Calculated properties

With PET-MAD-S 1.6+D3(BJ) (machine-learned potential), we obtain for Ga3AlBP5 (space group R3m, No. 160) (-1.5% axial strain in the [11-20] direction) a cell volume per atom of 18.1 A^3/atom.
With HSE, we obtain for Zr3Si4C7 (space group R3m, No. 160) a cell volume per atom of 12.8 A^3/atom.
With SevenNet-0 (machine-learned potential), we obtain for LaPtSb (space group P6_3/mmc, No. 194) a cell volume per atom of 26.0 A^3/atom.
Calculations on SrMg4Sc (space group F-43m, No. 216) (+1.6% axial strain in the [110] direction) with AM05 yield a cell volume per atom of 26.7 A^3/atom.
With GGA-PBEsol, we obtain for Ca6Mg3Ag2Au (space group Cmmm) a cell volume per atom of 26.8 A^3/atom.
Calculations on Zr2HfC3 (space group Immm, No. 71) with r²SCAN yield a cell volume per atom of 12.9 A^3/atom.
With LDA, we obtain for Rb2CdF4 (space group I4/mmm, No. 139) (+0.8% equibiaxial strain in (001)) a cell volume per atom of 18.2 A^3/atom.
With r²SCAN, we obtain for NbW2CN2 (space group Cm, No. 8) a cell volume per atom of 10.5 A^3/atom.
Calculations on KBC (space group P63/mmc) with SCAN yield a cell volume per atom of 11.5 A^3/atom.
With GGA-PBEsol, we obtain for γ-P3N5 (space group Imm2) a cell volume per atom of 9.3 A^3/atom. Experimentally, it has a volume of 9.25 Å³/atom (diffraction).
Calculations on Pb2TiNbO6 (space group P4/mmm, No. 123) (-1% equibiaxial strain in (001)) with r²SCAN yield a cell volume per atom of 12.6 A^3/atom.
Calculations on Zr2NbRuN4 (space group Pmm2) with HSE yield a cell volume per atom of 11.5 A^3/atom.
Calculations on Fe2CuAl3 (space group P4/mmm, No. 123) (+1.5% axial strain in the [110] direction) with PET-OMat-S (machine-learned potential) yield a cell volume per atom of 12.3 A^3/atom.
Calculations on NbZrTa2Ge2 (space group I4mm, No. 107) with r2SCAN+SOC yield a cell volume per atom of 17.9 A^3/atom.
With GGA-PBEsol, we obtain for AlPS4 (space group I-4) (-3% biaxial strain in the (001) plane) a cell volume per atom of 21.4 A^3/atom. As measured, unstrained AlPS4 (P222) has a volume of 23.99 Å³/atom (diffraction).
Calculations on AlN (space group F-43m, No. 216) (P = 3 GPa) with MEAM (force field) yield a cell volume per atom of 10.3 A^3/atom. When AlN (P63mc) at ambient pressure is measured, the volume is 10.43 Å³/atom (diffraction).
With SCAN+rVV10, we obtain for RuPt3 (space group P4/mmm, No. 123) a cell volume per atom of 14.3 A^3/atom.
With PET-MAD-S 1.6 (machine-learned potential), we obtain for wurtzite MgTe (space group P6_3mc, No. 186) (-1% axial strain in the [11-20] direction) a cell volume per atom of 33.7 A^3/atom. Measurements on unstrained MgTe (P63mc) find a volume of 33.00 Å³/atom (diffraction).
Calculations on ZnInAlSeTe3 (space group P1, No. 1) with LDA yield a cell volume per atom of 28.5 A^3/atom.
Calculations on ordered Ba0.5Sr0.5Zn0.5Cd1.5AlSi (space group P1, No. 1) with PET-OMAD-S (machine-learned potential) yield a cell volume per atom of 22.3 A^3/atom.
With GGA-PBEsol, we obtain for BaAuCdGe2 (space group I-4m2, No. 119) a cell volume per atom of 22.9 A^3/atom.
Calculations on Ni3AgN (space group Pm-3m) with HSE yield a cell volume per atom of 11.3 A^3/atom.
Calculations on hexagonal ZnTiO3 with PET-OMat-S (machine-learned potential) yield a cell volume per atom of 10.7 A^3/atom.
Calculations on ordered In0.5Ga0.5Sb (space group P-4m2, No. 115) (periodic 3/3 multilayer) with r²SCAN yield a cell volume per atom of 31.9 A^3/atom.